Computed values

PbZrBaO5 (C2/c), (100) biaxial strain, ε = -0.5% | HSE06 | calculated lowest direct bandgap: 2.846 eV | E(ε) − E(0): 0.748 meV per atom | ⟨σ∥⟩ (tension positive): -1.082 GPa
SrO6Br2 (C2/c) | HSE06 | calculated lowest direct bandgap: 6.023 eV | G_Hill: 16.04 GPa | E_VRH: 40.46 GPa | Poisson's ratio (Hill): 0.262 | polycrystalline longitudinal sound velocity: 3.632 km s⁻¹ | vt (polycrystal): 2.063 km s⁻¹
AlGaPAs (Pmm2) | PBEsol | calculated lowest direct bandgap: 1.331 eV
CdFr4P2 (R-3m) | DD-RSH-CAM | calculated lowest direct bandgap: 1.587 eV
C2N2S2 (thiocyanogen) (P2_12_12_1) | MN12-SX | calculated lowest direct bandgap: 3.960 eV
GeP2O6F2 (P-3), same cell size and shape as SnP2O6F2 | HSE06+D3(BJ) | calculated lowest direct bandgap: 6.938 eV
CdPbSe2 (P6_3mc), ε = -4.5% along [11-20], all other strain components zero | LDA | calculated lowest direct bandgap: 1.255 eV
Zr2LaNaO6 (R3), -2.25% strain applied along the [1-100] axis | PBEsol | calculated lowest direct bandgap: 4.028 eV
3R-Lu2CCl2, 1 GPa | B1WC | calculated lowest direct bandgap: 1.962 eV
WAg4O5 (I4/m), (001) biaxial strain, ε = -2% | HSE06 | calculated lowest direct bandgap: 0.644 eV
FeAlAg2Cl6I2 (P1), alternating spin-up and spin-down (010) planes | B1WC | calculated lowest direct bandgap: 2.389 eV | maximum local spin moment: 3.851 μB
MgGeO3 (R3), -2.4% biaxial strain in the (0001) plane | HSE06 | calculated lowest direct bandgap: 4.929 eV | E(ε) − E(0): 16.88 meV per atom | ⟨σ∥⟩ (tension positive): -11.86 GPa [lab value: unstrained MgGeO3 (Pbca): optical gap 5.68 eV (polycrystal, 295 K, diffuse reflectance)]
ZrSn3S3Se5 (P3m1) | MS2 | calculated lowest direct bandgap: 1.272 eV
Zr2HfS6 (C2/m) | HSE06+D3(BJ) | calculated lowest direct bandgap: 1.785 eV
BiCd2PO6 (Cmc2_1) | B3LYP | calculated lowest direct bandgap: 4.405 eV
Pb2Hg3S2Te3 (Cm), same cell size and shape as Cd2Hg3S2Te3 | B3PW91 | calculated lowest direct bandgap: 1.194 eV
BaNb2O6 (barium metaniobate) (Pmma), (010) biaxial strain, ε = +0.8% | HSE06 | calculated lowest direct bandgap: 3.875 eV [lab value: unstrained BaNb2O6 (C2221): band gap 3.84 eV (powder, diffuse reflectance)]
Sc2S2Te (Immm) | HSE06 | calculated lowest direct bandgap: 2.175 eV
Rb2Si2Se5 (C2/c), -2.4% biaxial strain in the (001) plane | GW (G₀W₀@PBEsol) | calculated lowest direct bandgap: 3.840 eV
Zn4MgS3Se2 (Imm2) | HSE06 | calculated lowest direct bandgap: 2.961 eV | G_Hill: 28.59 GPa | E_VRH: 74.98 GPa | Poisson's ratio (Hill): 0.311 | polycrystalline longitudinal sound velocity: 5.032 km s⁻¹ | vt (polycrystal): 2.634 km s⁻¹
InIrF6 (R-3m) | HISS | calculated lowest direct bandgap: 5.156 eV
Bi2S3 (bismuth sulphide) (P2_1/m) | HSE06 | calculated lowest direct bandgap: 1.838 eV | median energy of optical transitions: 4.020 eV [lab value: Bi2S3 (Pnma): smallest direct gap 1.7 eV (electrodeposited film)]
Sc2CF2 (R-3m), under +0.75% shear between [11-20] and [0001] | HSE06+D3(BJ) | calculated lowest direct bandgap: 2.352 eV
PbMgS2 (P3m1), at 8 GPa | GW (G₀W₀@PBEsol) | calculated lowest direct bandgap: 1.687 eV